Calculated properties

Compound  Symmetry  Case  Functional  Remark  Result  experimental value
CaInGa2  Cmcm  -  WC  -  electronic density of states near the Fermi level (within about 0.2 eV) 0.418 states/eV per atom  -
CdGeN2 (cadmium germanium nitride)  I-42d  -  PET-MAD-S 1.6 (machine-learned potential)  -  ΔE_f -0.11 eV atom⁻¹  -
Cd3ZnSe4  R3m  at 4 GPa  PET-OMat-S+D3(BJ) (machine-learned potential)  without LO-TO splitting  highest optical phonon frequency at Γ 242 cm-1  -
Zn4SSeTe2  Cm  uniaxially strained by -3% along [010]  HSE06  -  lowest optical-branch frequency at the BZ center (negative for an imaginary mode) 49.76 cm-1  -
ScCuOS  R-3m  -  r2SCAN  -  ΔE_f -2.14 eV atom⁻¹  -
Dy2ScInO  P4/mmm  -  PBEsol  doubtful  density 8.328 g/cm3; lattice parameter a 4.738 angstrom; c-axis lattice parameter 4.447 angstrom; average nearest-neighbor distance at the 2-coordinate Dy site 2.369 angstrom  -
MgSn2S2Se  I4/mmm  -  r2SCAN  -  ΔE_f -0.75 eV atom⁻¹  -
MgAg2GeS4  I-4  constrained to the MgAg2SnS4 lattice  r2SCAN  -  mean NN distance 2.379 angstrom; average nearest-neighbor distance at the 4-coordinate Ge site 2.257 angstrom  -
HgV2O6 (mercury(II) metavanadate)  Amm2  -  HSE06  -  density 4.153 g/cm3; mean NN distance 1.771 angstrom; lattice parameter a 5.173 angstrom; b 5.989 angstrom; c-axis lattice parameter 10.28 angstrom; average nearest-neighbor distance at the 5-coordinate Hg site 2.294 angstrom  -
InAl2BP4  R3m  8 GPa  HSE06  -  calculated smallest direct gap 0.950 eV  -
SrYAu2Zn2  P-3m1  -  HSE06  -  calculated bandgap energy 0.00 eV  -
MoPt3  Pmmm  -  r2SCAN  -  cell volume per atom 15.2 A^3/atom  -
Ga2SeTe2  R-3m  -  HSE06  -  calculated bandgap energy 0.00 eV  Ga2SeTe2 (defect zincblende with ordered vacancy planes, F-43m): band gap 1.22 eV (optical transmission and reflectance)
ZnInAsSe  R3m  -  MVS  -  harmonic average of the effective mass of holes over crystal directions 0.249 mₑ  -
ordered W0.25Mo0.75  Cmmm  -  rev-vdW-DF2  -  ΔE_f 0.00 eV atom⁻¹  -
MoNb  Fd-3m  constrained to the TaNb lattice  r2SCAN  doubtful  average v_F 6.330 10⁵ m/s  -
BaSrZn4In2Ga2  Amm2  on the lattice of BaSrMg4In2Ga2  HISS  -  electronic density of states near the Fermi level (within about 0.2 eV) 0.273 states/eV per atom  -
Ge3Pb3C2  Pmm2  -  PBEsol  -  electronic density of states near the Fermi level (within about 0.2 eV) 0.299 states/eV per atom  -
K2ZnPbO4  P2/m  constrained to the K2CdPbO4 lattice  HSE06  -  lowest optical-branch frequency at the BZ center (negative for an imaginary mode) 34.58 cm-1  -
ZrSc7Bi4  I-42m  constrained to the ZrSc7Sb4 lattice  WC  -  calculated bandgap energy 0.00 eV  -
Ag2NaIrH6  Fm-3m  -  AK13  doubtful  electron effective mass m* 1.06 mₑ  -
KNaO6At2  R3  -  PET-MAD-S 1.6 (machine-learned potential)  -  cell volume per atom 16.6 A^3/atom  -
Ti4RuPd  P4/mmm  -2% biaxial strain in the (001) plane  MS-PBEl  -  cell volume per atom 15.3 A^3/atom  -
gamma′-gallium(II) selenide  -  2 GPa  HSE06+D3  -  calculated bandgap energy 1.71 eV  GaSe (phase not stated) at ambient pressure: band gap 2.0 eV (approximate value)